rev-vdW-DF2 run on Al₂B₄N₅P (Amm2) finished: calculated band gap = 0.00 eV
r2SCAN run on Ta3VO10 (Pm), -1.5% biaxial strain in the (001) plane finished: calculated band gap = 1.77 eV
HSE06 run on Mo4S3Se3Te2 (P3m1) finished: calculated band gap = 0.71 eV
PBE+D3(BJ) run on LaB₂ (I4/mmm) finished: calculated band gap = 0.00 eV
PBE run on KLiTa₂O₆ (R3m) finished: calculated band gap = 2.68 eV
LDA run on Sr₂TiNbSe₆ (P3̄m1) finished: calculated band gap = 0.00 eV
PBE+D3(BJ) run on LiAgBrI (R3m) finished: calculated band gap = 2.27 eV
HSE06 run on YTaO4 (I-4m2) finished: calculated band gap = 3.93 eV [experiment: YTaO4 (phase not stated): optical gap 5.2 eV (luminescence excitation spectrum)]
vdW-DF-C09 run on InSb₃S₆ (R3m), +2.25% shear strain between [11-20] and [1-100] finished: calculated band gap = 0.41 eV
HSEsol run on cubic diamond (carbon) finished: calculated band gap = 5.25 eV [experiment: band gap 5.5 eV (diamond)]
HSE06@PBE run on GeSi3O8 (P2/m), +2% biaxial strain in the (001) plane finished: calculated band gap = 5.11 eV
RPBE run on NbSnS₄, ultrathin sheet, +1.5% uniaxial strain in its plane, at right angles to a shortest lattice vector, other dimensions held finished: calculated band gap = 0.00 eV
r2SCAN run on pyrochlore lanthanum dititanate (Fd3̄m) finished: calculated band gap = 3.27 eV [experiment: La2Ti2O7 (P21): optical gap 4.0 eV]
PBEsol run on pyrochlore bismuth tin oxide (Fd3̄m), +3% biaxial strain in the (001) plane finished: calculated band gap = 2.47 eV [experiment: unstrained Bi2Sn2O7 (phase not stated): optical gap 2.79 eV (powder, direct-transition Tauc plot, UV-vis diffuse reflectance)]
RPBE run on BaSrHf2O6 (P4/mmm) finished: calculated band gap = 3.84 eV
PBE0@PBE run on tungstia (WO₃) (Pm3̄m), +3% biaxial strain in the (001) plane finished: calculated band gap = 2.60 eV [experiment: WO3 (P21/c): band gap 2.7 eV (n-type)]
BLYP run on PdNi₇Ge₄Si₄ (Pm) finished: calculated band gap = 0.00 eV
HSE06 run on Be₂YN₂Cl (P6̄m2), on the lattice of Be2ScN2Cl finished: calculated band gap = 1.63 eV
LAK run on KBiHf2O6 (I-42m) finished: calculated band gap = 2.82 eV
optB88-vdW run on HfSeTe, ultrathin sheet, +1.2% biaxial strain in its plane finished: calculated band gap = 0.00 eV
PBEsol run on IrNi₃Ge₂Si₂ (Pm), +1.5% biaxial strain in the (100) plane finished: calculated band gap = 0.00 eV
PBE+D3(BJ) run on Cd₄SeTe₃ (P3m1) finished: calculated band gap = 0.32 eV
PBEsol+U run on Sr₂ZrTiO₆ (P4/mmm) finished: calculated band gap = 2.18 eV
PBE0 run on w-boron nitride (P6₃mc), -2.4% uniaxial strain along [11-20] finished: calculated band gap = 7.12 eV [experiment: unstrained BN (hexagonal, P63/mmc): band gap 6.4 eV (approximate)]